Simulation summary

Q: What does PBEsol give for germanium incorporated on the gallium sublattice (GeGa) (site 2 of 3) in Sr2PdZn3Ga4 [C222, no. 21] (site fraction 1/12)?
A: The unit cell dimension a is 6.175 Å, the b lattice parameter is 6.148 Å, the c lattice constant is 10.39 Å, the mean dopant-site bond length (CN = 4) is 2.586 Å and the volume change per atom is -0.135 %.

Task: estimate the vdW-DF3-opt2 result for rhodium incorporated on the titanium sublattice (RhTi) in TiN (site fraction 1/16) (remark: doubtful: it includes the strain energy of another functional's geometry).
Answer: ΔE_sub 5.9 eV

Q: What does HISS give for antimony incorporated on the silicon sublattice (SbSi) (site 3 of 5) in Si5C [P2/m, no. 10] (site fraction 1/20)?
A: The D(E) averaged from about 0.4 eV below to about 0.4 eV above EF is 0.068 states/eV per atom.

Q: What does HSE03 give for a sheet of orthorhombic CuGeO3 [Pmma] (2 layers) (remark: not the ground state)?
A: The calculated VBM–CBM gap is 3.0 eV.
Measurements on bulk CuGeO3 (orthorhombic chain germanate, Pmma) find a band gap of 3.5 eV (optical absorption).

Q: What does rVV10 give for a two-dimensional crystal of SnMoS3Se [C2/m, no. 12] (2L)?
A: The vacuum work function is 5.9 eV.

Q: What does rVV10 give for a two-dimensional crystal of Ti2Sn3S6Se4 [C2/m, no. 12] (1-layer)?
A: The ΔHf is -0.6 eV/atom.

Q: What does HISS give for Pt4PdCu4 [I4/mmm, no. 139]?
A: The D(E) averaged from about 0.4 eV below to about 0.4 eV above EF is 0.394 states/eV per atom.

Q: What does SOGGA give for Sn2ZnO3 [Pmmn]?
A: The conduction-band effective mass is 0.39 m_e.

Task: estimate the HSE06 result for a neutral bismuth antisite on the tellurium site (BiTe) in BiSbTe [Pnma, no. 62] (24-atom simulation cell, with respect to the elemental phases) (remark: doubtful: it includes the strain energy of another functional's geometry).
Answer: defect formation energy 1.0 eV

Task: estimate the PET-OMAD-S (machine-learned potential) result for Ta2W4GaB7 [C2, no. 5] (remark: doubtful: the cell and its end members may not have kept one structure).
Answer: TaW2B4–TaW2Ga4 mixing energy (Immm endmembers as reference) 172.9 meV atom⁻¹

Q: What does HSE06 give for the (11-20) facet of Ti2Co2NiSi4 [P-3m1, no. 164] (film thickness 5.7 Å) (remark: doubtful: it includes the strain energy of another functional's geometry)?
A: The surface energy is 1.9 J/m².

Q: What does r2SCAN give for the (10-10) surface of Sc3Rh2PdGa3 [P-62m] (12.4 Å film)?
A: The vacuum work function is 3.8 eV.